DFT results

| crystal | space group | system | functional | remark | result | lab value |
|---|---|---|---|---|---|---|
| antiperovskite Mn₃GaC | - | FM ordering | DFT-PBEsol | - | V/N 10.7 Å³ per atom | Mn3GaC (Pm-3m): volume = 11.83 Å³/atom (diffraction) |
| willemite-II Si₃N₄ | - | - | WC | - | calculated direct band gap 4.144 eV | Si3N4 (cubic spinel, Fd-3m): band gap = 4.8 eV (powder, soft X-ray absorption and emission spectroscopy) |
| cobalt bismuth oxide (Co₅BiO₁₂) | C2/m, monoclinic | - | PBE+D3(BJ) | - | V/N 10.8 Å³ per atom | - |
| barium calcium fluoride (BaCaF₄) | P4/mmm, tetragonal | - | GW (G₀W₀@PBE) | - | calculated direct band gap 9.514 eV | - |
| tin selenide (SnSe₂) | - | isolated sheet, same cell size and shape as SnS₂ | rev-vdW-DF2 | - | softest optical mode frequency at q = 0 (negative if unstable) 106.0 1/cm | - |
| InGaPAs | Pmn2₁, orthorhombic | biaxially strained by +2% in the (001) plane | GLLB-SC | - | calculated bandgap 0.49 eV | - |
| lanthanum bismuth oxide (LaBi₃O₈) | Cm, monoclinic | - | DFT-r2SCAN | - | lattice constant a 15.43 Å; b lattice parameter 4.143 Å; cell parameter along the c axis 5.610 Å; density ρ 8.276 g/cm³; average distance from each atom to its closest neighbor 2.130 Å; lattice parameter β (conventional cell) 90.52 degrees | - |
| cubic SrHfO₃ | Pm3̄m, cubic | - | rev-vdW-DF2 | - | polycrystalline Poisson's ratio ν (Hill average) 0.238; longitudinal wave speed cL in a polycrystal 6.420 km s⁻¹; S-wave velocity of the polycrystalline material 3.765 km s⁻¹; Debye temperature from elastic constants 517.1 K | SrHfO3 (orthorhombic perovskite, Pnma): longitudinal speed of sound = 6118 m/s (ceramic, 298 K, 91% dense, ultrasonic pulse-echo), transverse speed of sound = 3531 m/s (ceramic, 298 K, 91% dense, ultrasonic pulse-echo), Debye temperature = 490 K (ceramic, from elastic constants, 91% dense, ultrasonic pulse-echo) |
| hafnium titanium oxide (HfTi₂O₆) | P3̄m1, trigonal | - | DFT (LDA) | - | me* 1.10 m_e | - |
| Ge₃Si₃N₈ | C2, monoclinic | (010) biaxial strain, ε∥ = +2.25%, ε⊥ = 0 | MACE-MPA-0 (machine-learned potential) | - | E(ε) − E(0) 15.15 meV per atom; avg. in-plane stress (+ = tension) 9.505 GPa | - |
| W₄SeS₇ | Cm, monoclinic | biaxially strained by -3% in the (100) plane | optB88-vdW | - | reciprocal of the direction-averaged inverse hole effective mass 0.854 m_e | - |
| titanium tantalum oxide (TiTaO₄) | Cmc2₁, orthorhombic | - | DFT-PBEsol | - | V/N 12.2 Å³ per atom | - |
| Fe2Ni | Cmme | - | DFT (LDA) | - | net spin moment 1.60 μB/atom | - |
| iron cobalt silicide (Fe₃Co₃Si₂) | R3m, rhombohedral | biaxially strained by -4.5% in the (0001) plane | PBE+D2 | - | maximum atom-resolved spin moment 2.663 μB | - |
| rock-salt RbH | Fm-3m | - | DFT-PBEsol | - | bulk modulus B0 12 GPa | bulk modulus = 10 GPa (powder, high-pressure X-ray diffraction) |
| Cd2ZnTe3 | Cm | +1% uniaxial strain along [001] | DFT-PBE | - | reciprocal of the direction-averaged inverse hole effective mass 0.146 m_e; E(ε) − E(0) 0.389 meV per atom; longitudinal stress in uniaxial tension (+) or compression (−) 0.433 GPa | - |
| barium hafnium sulfide (BaHfS₃) | P3m1, trigonal | - | DFT-PBEsol | - | me* 0.78 m_e | - |
| copper titanium tin oxide (Cu₂TiSnO₆) | R3, rhombohedral | - | DFT-PBE | - | maximum atom-resolved spin moment 0.649 μB | - |
| NiHg4 | Im-3m | - | PET-OMat-S (machine-learned potential) | - | V/N 23.7 Å³ per atom | - |
| MgSnCSe | R3m, rhombohedral | -2.4% axial strain in the [112̄0] direction | rSCAN | - | E(ε) − E(0) 3.361 meV per atom; longitudinal stress in uniaxial tension (+) or compression (−) -2.125 GPa | - |
| In₂GeSiO₇ | Cm, monoclinic | biaxially strained by +3% in the (001) plane | DFT-r2SCAN | - | lattice constant a 6.857 Å; b lattice parameter 9.009 Å; cell parameter along the c axis 4.712 Å; density ρ 5.200 g/cm³; average distance from each atom to its closest neighbor 1.764 Å; minimum distance from O to its nearest neighbors 1.617 Å | - |
| CaPt₅ intermetallic | P6/mmm, hexagonal | - | DFT-PBE | - | electronic density of states near the Fermi level (within about 0.2 eV) 0.611 states/eV per atom | - |
| Sr2HfSnS6 | C2/m | at 1.5 GPa | PET-OMat-S (machine-learned potential) | - | V/N 23.8 Å³ per atom | - |
| Hf4InAlC2 | P-6m2 | - | DFT-PBEsol | - | electronic density of states near the Fermi level (within about 0.2 eV) 0.262 states/eV per atom | - |
| iridium nickel silicide (IrNiSi) | Amm2, orthorhombic | - | RPBE | - | electronic density of states near the Fermi level (within about 0.2 eV) 0.809 states/eV per atom | - |
| Y₂SiGeO₇ | Cm, monoclinic | -3% axial strain in the [010] direction | DFT-r2SCAN | doubtful | reciprocal of the direction-averaged inverse hole effective mass 2.511 m_e | - |
| wurtzite BeSe | - | - | DFT-r2SCAN | - | Hill shear modulus 55.62 GPa; Young's modulus (Voigt–Reuss–Hill average) 135.4 GPa; energy difference ΔE with respect to the zincblende phase 7.30 meV per atom; polycrystalline Poisson's ratio ν (Hill average) 0.218; longitudinal wave speed cL in a polycrystal 6.036 km s⁻¹ | - |
| PbCdSeTe | Amm2 | - | SevenNet-l3i5 (machine-learned potential) | - | V/N 30.8 Å³ per atom | - |
| zirconium titanium nitride (ZrTiN₂) | R3̄m, rhombohedral | biaxially strained by +1% in the (0001) plane | DFT (LDA) | - | perpendicular strain ε⊥ along the (0001) normal -0.838 % | - |
| BaSrHfPbO₆ | P4₂/mmc, tetragonal | - | MACE-MPA-0 (machine-learned potential) | - | V/N 15.3 Å³ per atom | - |
| SrPbNb2O6 | P4/mmm | - | DFT-r2SCAN | without LO-TO splitting | highest optical phonon frequency at Γ 615 1/cm | - |
| Si₈C₇Ge | Pm, monoclinic | - | PET-OMAD-S (machine-learned potential) | - | Hill shear modulus 141.2 GPa; Young's modulus (Voigt–Reuss–Hill average) 337.4 GPa; polycrystalline Poisson's ratio ν (Hill average) 0.195; empirically predicted hardness HV 21.32 GPa; longitudinal wave speed cL in a polycrystal 10.35 km s⁻¹; S-wave velocity of the polycrystalline material 6.372 km s⁻¹ | - |